DFT results

Pb$_{5}$STe$_{4}$ (space group C2/m) by AM05 (remark: doubtful: it includes the strain energy of another functional's geometry) -> formation enthalpy -0.38 eV atom⁻¹
L12 TiPd$_{3}$, +3% [111] uniaxial strain by MEAM (force field) -> frequency of the lowest Γ-point optical mode (negative values denote imaginary frequencies) 121.8 cm-1
Sr2ZnCdO2S2 (space group Cm) by r2SCAN+D3(BJ) -> harmonic mean of the directional hole effective masses 0.584 m0
ScAgCuCd (space group F-43m), on the lattice of ScAgCuIn by r2SCAN+rVV10 -> density of states within about 0.2 eV of the Fermi energy 0.585 states/eV per atom, average electron speed at the Fermi level 5.434 10⁵ m/s
Na$_{2}$InAlSeS$_{3}$ (space group P1) by PET-OMAD-S (machine-learned potential) -> B$_{0}$ 28 GPa
HfRhP (space group F$\bar{4}$3m) by PBEsol (remark: doubtful) -> average high-frequency dielectric constant 16.00, n$_{∞}$ (orientational average) 4.000
full-Heusler LuPd$_{2}$Sn by r2SCAN -> density of states within about 0.2 eV of the Fermi energy 0.409 states/eV per atom, average electron speed at the Fermi level 6.132 10⁵ m/s, directionally averaged bare plasma frequency 4.888 eV, directionally averaged resistivity–mean free path product 13.83 10⁻¹⁶ Ω m²
IrCo$_{4}$ (space group I4/m) by PBEsol -> atomic volume 11.1 Å³ per atom
Ba$_{2}$Sn$_{3}$O$_{8}$ (space group C2/m), (001) in-plane biaxial strain of +1.5%, no out-of-plane cell relaxation by HISS -> computed smallest valence-to-conduction band gap at the same k-point 5.250 eV, strain energy per atom 5.269 meV/atom, direction-averaged in-plane stress σ$_{ip}$ (positive for tension) 3.412 GPa
Cu$_{2}$ZnCdV$_{2}$O$_{8}$ (space group C2/m) by LDA -> atomic volume 11.2 Å³ per atom
YLuV2O8 (space group I-4m2) by PBEsol -> B$_{0}$ 142 GPa
NaAgTe (space group P6$_{3}$/mmc) by SevenNet-l3i5 (machine-learned potential) -> formation enthalpy -0.53 eV atom⁻¹
Na$_{2}$Ca$_{2}$SbBi (space group P4mm) by HSE06 (remark: without LO-TO splitting) -> highest optical phonon frequency at Γ 208 cm-1
Ti3Ir2Pt (space group P4/mmm), +1.2% biaxial strain in the (001) plane by HISS+SOC -> computed bandgap energy 0.00 eV
LaYSc$_{2}$Au$_{4}$Ga$_{4}$ (space group C2/m) by r2SCAN -> atomic volume 20.3 Å³ per atom
zinc hexafluorostannate (space group R$\bar{3}$) by GW (G0W0 from r2SCAN) -> computed smallest valence-to-conduction band gap at the same k-point 8.133 eV
antiperovskite Ca3SnO (space group Pm-3m), +0.75% biaxial strain in the (111) plane by rSCAN -> atomic volume 22.7 Å³ per atom; vs expt.: unstrained Ca3SnO (Pm-3m): volume = 22.59 Å³/atom (diffraction)
AgCuAl$_{2}$Se$_{4}$ (space group I$\bar{4}$2m) by HISS -> B$_{0}$ 66 GPa
Hf4PtCu (space group P4/mmm) by HSE06 -> atomic volume 19.3 Å³ per atom
hexagonal lithium peroxide (space group P6$_{3}$/mmc) by GLLB-SC -> computed bandgap energy 4.40 eV; vs expt.: optical gap = 3.0 eV (powder, 295 K, UV/Vis diffuse reflectance)
TiTa$_{4}$ (space group R$\bar{3}$m) by PET-OMat-S (machine-learned potential) (remark: without LO-TO splitting) -> highest optical phonon frequency at Γ 171 cm-1
BaAu$_{2}$P$_{2}$ (space group I4/mmm) by PBEsol (remark: without LO-TO splitting) -> highest optical phonon frequency at Γ 339 cm-1
BaSrCaAs$_{2}$ (space group Cmc2$_{1}$) by optB88-vdW -> m$_{e}$* 0.39 m0
SbGaPAs (space group R3m) by r2SCAN -> atomic volume 28.3 Å³ per atom
HgZnSe$_{2}$ (space group I$\bar{4}$2d) by r2SCAN+D3(BJ)-ATM -> m$_{e}$* 0.05 m0
monoclinic wolframite scandium niobate by r2SCAN (remark: without LO-TO splitting) -> highest optical phonon frequency at Γ 821 cm-1
BaF2 (space group P63/mmc) by optB88-vdW -> formation enthalpy -4.23 eV atom⁻¹; vs expt.: BaF2 (Fm-3m): formation enthalpy = -287.9 kcal/mol (298 K)
Sm$_{6}$IrO$_{12}$ (space group R$\bar{3}$) by r2SCAN0 -> highest spin moment of any atom 4.877 μ_B
TaNbRh$_{2}$In (space group Cmcm) by r2SCAN -> atomic volume 16.9 Å³ per atom
Ba$_{2}$SrCaCu (space group P4/mmm), same cell size and shape as Ba$_{2}$SrCaAg by PBEsol -> ab-plane electron-phonon resistivity at 300 K 37.71 micro-ohm cm, c-axis electron-phonon resistivity at 300 K 41.52 micro-ohm cm, electron-phonon interaction constant lambda 0.171, electron mean free path at 300 K 10.57 nm
FeBe$_{3}$ (space group P4/mmm), -1.6% [110] uniaxial strain by HSE06 (remark: not the ground state; doubtful: it relaxed to a cell whose proportions differ from the given one's by over 8%) -> atomic volume 8.7 Å³ per atom
ZrW2S2Se4 (space group C2) by HSE06 (remark: doubtful: it includes the strain energy of another functional's geometry) -> formation enthalpy -0.71 eV atom⁻¹